DFT results

* B2 Mo4 Si1 Tc1 (I4/mcm): DFT-r2SCAN bulk elastic modulus 293 GPa
* La3 Mg2 N4 (R-3m): r2SCAN+rVV10 bulk elastic modulus 126 GPa
* WSiC2 (P63mc): DFT-r2SCAN bulk elastic modulus 293 GPa
* V11ReSi4 (I-42m): DFT-r2SCAN bulk elastic modulus 219 GPa
* Sr3LaAgMn2O9 (P3): r2SCAN+U bulk elastic modulus 121 GPa
* Cs1 O4 Pu1 (P21/c): DFT-r2SCAN bulk elastic modulus 40 GPa
* Ag3 Li1 Te1 (P4/nmm): r2SCAN+rVV10 bulk elastic modulus 48 GPa
* Ge1 N4 Ti1 Zn2 (Pc): DFT-r2SCAN bulk elastic modulus 177 GPa
* Ge3 Li1 Sr2 (Fddd): r2SCAN+rVV10 bulk elastic modulus 45 GPa
* B1 F7 S1 (Pnma): DFT-r2SCAN bulk elastic modulus 8 GPa
* tetragonal LaVO4 (I41/amd): r2SCAN+U bulk elastic modulus 115 GPa; vs measured: LaVO4 (I41/amd): bulk modulus = 93 GPa (nanostructure, high-pressure XRD)
* I2 La2 Tl1 (R-3m): DFT-r2SCAN bulk elastic modulus 14 GPa